Computed values

* hexagonal LiVO$_{2}$ (P6$_{3}$/mmc): DFT-r2SCAN volume 8.1 Å³ per atom
* cubic Fr$_{2}$O (Fd$\bar{3}$m): r2SCAN+rVV10 volume 34.4 Å³ per atom
* rhombohedral GaAlTe$_{2}$ (R3m): r2SCAN+rVV10 volume 30.8 Å³ per atom
* cubic BaCaBi$_{6}$ (Fm$\bar{3}$m): DFT-r2SCAN volume 32.4 Å³ per atom
* rhombohedral GeSe: r2SCAN+D4 volume 23.2 Å³ per atom; vs observed: GeSe (Pnma): volume = 22.57 Å³/atom (diffraction)
* Ca3Y2O6 (P-3m1): DFT-r2SCAN volume 13.9 Å³ per atom
* cubic Be$_{3}$AsN (Pm$\bar{3}$m): DFT-r2SCAN volume 9.4 Å³ per atom
* cubic CoRhGa$_{2}$ (Fm$\bar{3}$m): DFT-PBEsol volume 12.5 Å³ per atom